crystal	symmetry	system	method	remark	result	measured
Y3Ni2CuAl3 intermetallic	-	thin film exposing the (10-10) face, about 12 Å thick, orientation given in the ordered crystal's axes, with scandium in place of the outermost yttrium	HSE06 hybrid DFT	-	work function 3.31 eV	-
monoclinic rubidium gallium chromium oxide (RbGaCr2O8)	C2/m, no. 12	substitutional vanadium impurity at the chromium site, site fraction 1/6	DSH	-	calculated widest gap near the Fermi level 4.726 eV; calculated gap between filled and empty levels 4.726 eV; net spin moment of the cell 1 μB; largest spin moment on one atom 0.819 μB	-
Hf2TaS3Se3	-	V substituting for Ta in a sheet, 14.3% V	DFT (PBEsol)	-	height between the outermost atoms 3.117 Å; mean distance from the doped site to its 6 nearest neighbours 2.510 Å; change in area per atom 0.282 %	-
orthorhombic TaRu6Ga5 intermetallic	Cmmm, no. 65	(0 1 0) slab, film 12.8 angstroms in thickness	rMS-RPBEl	-	density of states within about 0.2 eV of the Fermi level 0.791 states/eV per atom	-
tetragonal calcium cobalt silicide (CaCoSi)	P4/nmm, no. 129	(1 0 0) slab, film 5.8 angstroms in thickness	r2SCAN+rVV10	-	work function 2.88 eV	-
NbAu2	P6/mmm	-	HSE06 hybrid DFT	-	calculated band gap 0.00 eV	-
NbReS2Te2	Imm2	(110) surface, 5.1 Å film	DFT (PBEsol)	-	mean distance to the nearest neighbour 2.450 Å; distance between the film's outermost nuclei 4.501 Å; shortest distance between two atoms 2.288 Å	-
trigonal silver aluminum sulfide (AgAlS2)	P3m1, no. 156	-	MVS	-	calculated widest gap near the Fermi level 2.740 eV; calculated gap between filled and empty levels 2.740 eV	AgAlS2 (I-42d): band gap = 3.13 eV (single crystal, room-temperature gap)
tetragonal magnesium indium selenide (MgIn2Se4)	I-4, no. 82	point defect Hg_In (site 1 of 2), site fraction 1/10	DD-RSH-CAM	-	calculated widest gap near the Fermi level 1.921 eV; net spin moment of the cell 1 μB; largest spin moment on one atom 0.123 μB	-
TaIr7	Fm-3m	neutral Ta-on-Ir antisite (next to 12 Ir), 32-atom cell, Ta-rich	OFR2	doubtful: it includes the strain energy of another functional's geometry	formation energy -2.88 eV	-
tetragonal silver indium aluminum telluride (AgIn4AlTe8)	P-42m, no. 111	-	DFT-LDA	-	calculated widest gap near the Fermi level 0.400 eV; calculated gap between filled and empty levels 0.400 eV	-
CsCl-type VRu	-	point defect Cr_V, site fraction 1/16	r2SCAN+rVV10	doubtful: the cells may be in different spin or electronic states, so their differences needn't come from the stated change	density of states within about 0.4 eV of the Fermi level 0.960 states/eV per atom; spin polarisation near the Fermi level 54.85 %; net spin moment of the cell 14.11 μB	-
trigonal rubidium lithium chromium oxide (RbLiCrO4)	P31c, no. 159	-	MS0	-	calculated widest gap near the Fermi level 3.273 eV; calculated gap between filled and empty levels 3.273 eV	-
Zr2Mo6S15Cl	P1	-	r2SCAN+D3(BJ)	-	density of states within about 0.4 eV of the Fermi level 0.238 states/eV per atom	-
monoclinic copper gold oxide (CuAuO2)	P21/m, no. 11	-	rev-vdW-DF2	-	density of states within about 0.4 eV of the Fermi level 0.433 states/eV per atom	-
hexagonal tantalum niobium tungsten sulfide (TaNb2WS8)	P-6m2, no. 187	-	GFN1-xTB (tight binding)	-	density of states within about 0.4 eV of the Fermi level 0.678 states/eV per atom	-
monoclinic rubidium beryllium iodide (RbBeI3)	C2/m, no. 12	point defect Se_I (3-fold site), site fraction 1/18	HISS	-	calculated widest gap near the Fermi level 2.967 eV; calculated gap between filled and empty levels 2.176 eV; net spin moment of the cell 1 μB; largest spin moment on one atom 0.452 μB	-
orthorhombic gold antimonide (AuSb)	Pnma, no. 62	-	DFT (PBEsol)	-	lattice constant a 8.180 Å; lattice constant b 3.815 Å; lattice constant c 5.596 Å; density 12.12 g/cm³; mean distance to the nearest neighbour 2.824 Å; shortest distance between two atoms 2.824 Å	-
Nb2MnSi2	P4/mbm	Al substituting for Si, 1 in 12	PBEsol+DMFT	not the ground state	largest lasting moment of a d shell in the paramagnet 2.783 μB; largest instantaneous moment of a d shell 3.130 μB	-
CuGePS	R3m	-	PET-MAD-S 1.6 (machine-learned potential)	-	volume 18.8 Å³/atom	-
orthorhombic ordered Ca2Zn0.5Cd0.5N2	Cmmm, no. 65	-	PBEsol+D3(BJ)	doubtful: it includes the strain energy of another functional's geometry	formation energy -0.78 eV/atom	-
monoclinic InAl5P5Sb	Cm, no. 8	point defect Ge_P (site 2 of 5), site fraction 1/15	HSE12s	-	calculated widest gap near the Fermi level 0.926 eV; calculated gap between filled and empty levels 0.000 eV	-
rhombohedral Pb4SnS4Te(11-20) surface	R3m, no. 160	film 6.3 angstroms in thickness	r2SCAN meta-GGA	-	ionization energy 4.61 eV	-
Sc3Cu4Si2	P-62m	-	MACE-MPA-0 (machine-learned potential)	without LO-TO splitting	highest zone-center phonon frequency 287 cm-1	-
TiPd2Zn	I4/mmm	V substituting for Ti, 1 in 8	DFT (PBEsol)	-	substitution energy 1.24 eV	-
hexagonal Hf2TiAl3 intermetallic	P63/mmc, no. 194	-	MACE-MPA-0 (machine-learned potential)	-	formation energy -0.40 eV/atom	-
La2FePdO6	R-3	(11-20) surface, 5.6 Å film	r2SCAN meta-GGA	not the ground state	surface energy 0.76 J/m2	-
tetragonal strontium tin antimonide (Sr2SnSb2)	P4/mbm, no. 127	(1 0 0) slab, film 12.3 angstroms in thickness	r2SCAN meta-GGA	doubtful	work function 2.88 eV	-
Sr3MgCu3	P21/m	neutral Sr vacancy (6-fold site), 28-atom cell, from the pure elements	PET-OMat-S (machine-learned potential)	-	formation energy 1.64 eV	-
tetragonal cadmium sulfide (CdS)	P42/mnm, no. 136	-	r2SCAN meta-GGA	-	volume 26.7 Å³/atom	CdS (F-43m): volume = 24.81 Å³/atom (diffraction)
tetragonal SrMg6Al2 intermetallic	P4/mmm, no. 123	point defect Y_Sr, site fraction 1/4	MS0	-	substitution energy -0.05 eV	-
tetragonal Ta5Fe intermetallic	P4/mmm, no. 123	(1 0 1) slab, film 6.0 angstroms in thickness	HSE06 hybrid DFT	-	density of states within about 0.2 eV of the Fermi level 0.687 states/eV per atom; spin polarisation near the Fermi level -7.89 %; largest spin moment on one atom 2.868 μB	-